{"formula": "rhombohedral LuO3Y", "sg": "#148", "xc": "DFT (PBEsol)", "theoretical widest gap in the density of states around E_F [eV]": 4.203, "theoretical energy of the lowest unoccupied state relative to the highest occupied state [eV]": 4.203}
{"formula": "scheelite-type BaWO4", "sg": "I41/a", "case": "Bi substituting for Ba, 1 in 4", "xc": "GW (G0W0@r2SCAN)", "theoretical widest gap in the density of states around E_F [eV]": 3.376, "theoretical energy of the lowest unoccupied state relative to the highest occupied state [eV]": 1.889}
{"formula": "rhombohedral AsInTeZn", "sg": "#160", "case": "bismuth replacing tellurium, 1 in 7", "xc": "HSEsol", "remark": "doubtful: the cells may be in different spin or electronic states, so their differences needn't come from the stated change", "theoretical widest gap in the density of states around E_F [eV]": 0.331}
{"formula": "rhombohedral BiLa3O6", "sg": "#148", "case": "sulfur replacing oxygen (site 2 of 2), 1 in 24", "xc": "DFT (r2SCAN)", "theoretical widest gap in the density of states around E_F [eV]": 3.247, "theoretical energy of the lowest unoccupied state relative to the highest occupied state [eV]": 3.247}
{"formula": "rhombohedral CeCsS2", "sg": "#166", "case": "chlorine replacing sulfur, 1 in 14", "xc": "hybrid DFT (HSE06)", "remark": "doubtful: the moment doesn't fit the electron count, so bands are partly filled on this k-mesh", "theoretical widest gap in the density of states around E_F [eV]": 2.244, "theoretical energy of the lowest unoccupied state relative to the highest occupied state [eV]": 0.000, "total spin moment m_s of the cell [Bohr magnetons]": 7.25, "largest on-site spin moment [Bohr magnetons]": 0.997}
{"formula": "monoclinic O8Si3Zn2", "sg": "#12", "case": "neutral zinc vacancy, 26-atom cell", "xc": "DFT (PBEsol)", "remark": "doubtful: the moment doesn't fit the electron count, so bands are partly filled on this k-mesh", "theoretical widest gap in the density of states around E_F [eV]": 3.479, "theoretical energy of the lowest unoccupied state relative to the highest occupied state [eV]": 0.000}
{"formula": "CdZn3S3Se", "sg": "Pmm2", "case": "Te substituting for Se, 1 in 4", "xc": "hybrid DFT (HSE06)", "theoretical widest gap in the density of states around E_F [eV]": 2.281, "theoretical energy of the lowest unoccupied state relative to the highest occupied state [eV]": 2.281}
{"formula": "trigonal Cr2MnO8Sr", "sg": "#147", "case": "tungsten replacing chromium, 1 in 6", "xc": "CAM-B3LYP", "remark": "not the ground state", "theoretical widest gap in the density of states around E_F [eV]": 5.308, "theoretical energy of the lowest unoccupied state relative to the highest occupied state [eV]": 5.308, "total spin moment m_s of the cell [Bohr magnetons]": 15, "largest on-site spin moment [Bohr magnetons]": 4.265}
{"formula": "chalcopyrite As2MgSi", "sg": "#122", "measured": "band gap 1.83 eV", "xc": "HISS", "theoretical widest gap in the density of states around E_F [eV]": 2.061, "theoretical energy of the lowest unoccupied state relative to the highest occupied state [eV]": 2.061}
{"formula": "orthorhombic BaSi2", "case": "thallium replacing silicon (site 3 of 3), 1 in 16", "measured": "undoped BaSi2 (Pnma): band gap 1.3 eV", "xc": "RS-DDH", "remark": "doubtful", "theoretical widest gap in the density of states around E_F [eV]": 0.248}
{"formula": "monoclinic Ge9SiSn2", "sg": "#8", "xc": "HISS", "theoretical widest gap in the density of states around E_F [eV]": 0.330, "theoretical energy of the lowest unoccupied state relative to the highest occupied state [eV]": 0.330}
{"formula": "ScAl2N3", "sg": "P-6m2", "case": "Hg substituting for Al (site 1 of 3), 1 in 12", "xc": "B3PW91", "theoretical widest gap in the density of states around E_F [eV]": 1.879, "theoretical energy of the lowest unoccupied state relative to the highest occupied state [eV]": 1.434, "total spin moment m_s of the cell [Bohr magnetons]": 1, "largest on-site spin moment [Bohr magnetons]": 0.167}
{"formula": "orthorhombic O2Si", "sg": "#72", "case": "cadmium replacing silicon (site 2 of 2), 16.7% Cd", "measured": "undoped O2Si (phase not stated): band gap 8.8 eV (approximate value)", "xc": "rSCAN", "theoretical widest gap in the density of states around E_F [eV]": 3.259, "theoretical energy of the lowest unoccupied state relative to the highest occupied state [eV]": 0.241}
{"formula": "tetragonal LaO4V", "case": "hydrogen replacing oxygen, 12.5% H", "measured": "LaO4V (P21/c): optical gap 3.4 eV (roughly, from a Tauc plot that assumes an indirect gap, at room temperature, by diffuse reflectance, on a polycrystal)", "xc": "hybrid DFT (HSE06)", "theoretical widest gap in the density of states around E_F [eV]": 2.724, "theoretical energy of the lowest unoccupied state relative to the highest occupied state [eV]": 2.724, "total spin moment m_s of the cell [Bohr magnetons]": 1, "largest on-site spin moment [Bohr magnetons]": 0.751}
{"formula": "monoclinic C2N4SrZn", "sg": "#11", "case": "germanium replacing carbon (site 1 of 2), 1 in 8", "xc": "MVS", "theoretical widest gap in the density of states around E_F [eV]": 2.792, "theoretical energy of the lowest unoccupied state relative to the highest occupied state [eV]": 2.792}
{"formula": "monoclinic HO2RbS", "sg": "#12", "xc": "DD-RSH-CAM", "theoretical widest gap in the density of states around E_F [eV]": 6.971, "theoretical energy of the lowest unoccupied state relative to the highest occupied state [eV]": 6.971}
{"formula": "cubic perovskite Cl3MnTl", "sg": "#221", "case": "iodine replacing chlorine, 1 in 18", "xc": "hybrid DFT (HSE06)", "theoretical widest gap in the density of states around E_F [eV]": 4.243, "theoretical energy of the lowest unoccupied state relative to the highest occupied state [eV]": 4.243, "total spin moment m_s of the cell [Bohr magnetons]": 0.000, "largest on-site spin moment [Bohr magnetons]": 4.578}
{"formula": "tetragonal Cu2O4Sr", "sg": "#88", "case": "nickel replacing copper, 1 in 8", "xc": "r2SCAN+rVV10", "theoretical widest gap in the density of states around E_F [eV]": 0.858, "theoretical energy of the lowest unoccupied state relative to the highest occupied state [eV]": 0.858}
{"formula": "CdGaNO", "sg": "Pca21", "case": "Pb substituting for Ga, 1 in 8", "xc": "hybrid DFT (HSE06)", "theoretical widest gap in the density of states around E_F [eV]": 1.147, "theoretical energy of the lowest unoccupied state relative to the highest occupied state [eV]": 0.000}
{"formula": "monoclinic Se5TeZn6", "sg": "#8", "xc": "DFT (PBEsol)", "theoretical widest gap in the density of states around E_F [eV]": 0.925, "theoretical energy of the lowest unoccupied state relative to the highest occupied state [eV]": 0.925}
{"formula": "rhombohedral AlO6ScZn3", "sg": "#160", "case": "indium replacing zinc (site 2 of 3), 1 in 12", "xc": "hybrid DFT (HSE06)", "theoretical widest gap in the density of states around E_F [eV]": 3.107, "theoretical energy of the lowest unoccupied state relative to the highest occupied state [eV]": 0.000}
{"formula": "tetragonal Ca4SSb2", "sg": "#122", "xc": "hybrid DFT (HSE06)", "theoretical widest gap in the density of states around E_F [eV]": 1.762, "theoretical energy of the lowest unoccupied state relative to the highest occupied state [eV]": 1.762}
{"formula": "rutile SnO2", "sg": "P42/mnm", "case": "Ge substituting for O, 1 in 16", "measured": "undoped SnO2 (P42/mnm): band gap 3.6 eV (bulk)", "xc": "hybrid DFT (HSE06)", "theoretical widest gap in the density of states around E_F [eV]": 1.738, "theoretical energy of the lowest unoccupied state relative to the highest occupied state [eV]": 0.722}
{"formula": "CsPO2H2", "sg": "Pnma", "case": "N substituting for P, 1 in 8", "xc": "DD-r2SCANH", "theoretical widest gap in the density of states around E_F [eV]": 8.207, "theoretical energy of the lowest unoccupied state relative to the highest occupied state [eV]": 8.207}
{"formula": "monoclinic Cd2S5SeZn4", "sg": "#6", "xc": "DFT (LDA)", "theoretical widest gap in the density of states around E_F [eV]": 1.261, "theoretical energy of the lowest unoccupied state relative to the highest occupied state [eV]": 1.261}
{"formula": "tetragonal O4Pb3", "sg": "#135", "case": "copper replacing lead (3-fold site), 1 in 12", "measured": "O4Pb3 (P42/mbc): band gap 2.1 eV (n-type)", "xc": "CAM-B3LYP", "theoretical widest gap in the density of states around E_F [eV]": 5.269, "theoretical energy of the lowest unoccupied state relative to the highest occupied state [eV]": 5.269, "total spin moment m_s of the cell [Bohr magnetons]": 1, "largest on-site spin moment [Bohr magnetons]": 0.719}
{"formula": "pyrite-type MgSe2", "case": "iodine replacing selenium, 1 in 16", "xc": "HSE06@PBE", "theoretical widest gap in the density of states around E_F [eV]": 1.137, "theoretical energy of the lowest unoccupied state relative to the highest occupied state [eV]": 1.137, "total spin moment m_s of the cell [Bohr magnetons]": 1, "largest on-site spin moment [Bohr magnetons]": 0.264}
{"formula": "monoclinic AsFeO4", "sg": "#5", "case": "manganese replacing iron, 1 in 4", "xc": "hybrid DFT (HSE06)", "theoretical widest gap in the density of states around E_F [eV]": 3.795, "theoretical energy of the lowest unoccupied state relative to the highest occupied state [eV]": 3.795, "total spin moment m_s of the cell [Bohr magnetons]": 1, "largest on-site spin moment [Bohr magnetons]": 4.168}
{"formula": "Ca4LuB3O10", "sg": "Cm", "xc": "DFT (PBEsol)", "theoretical widest gap in the density of states around E_F [eV]": 4.482, "theoretical energy of the lowest unoccupied state relative to the highest occupied state [eV]": 4.482}
{"formula": "rhombohedral BaS2Tl2", "sg": "#166", "case": "indium replacing thallium, 1 in 14", "xc": "DFT (LDA)", "theoretical widest gap in the density of states around E_F [eV]": 1.470, "theoretical energy of the lowest unoccupied state relative to the highest occupied state [eV]": 1.470}
{"formula": "trigonal ordered Ba0.5Sr0.5SO4", "sg": "#164", "xc": "mBJ", "theoretical widest gap in the density of states around E_F [eV]": 7.791, "theoretical energy of the lowest unoccupied state relative to the highest occupied state [eV]": 7.791}
{"formula": "rhombohedral Cu3KNa2P2", "sg": "#166", "case": "neutral phosphorus vacancy, 32-atom cell", "xc": "hybrid DFT (HSE06)", "theoretical widest gap in the density of states around E_F [eV]": 1.272, "theoretical energy of the lowest unoccupied state relative to the highest occupied state [eV]": 0.000}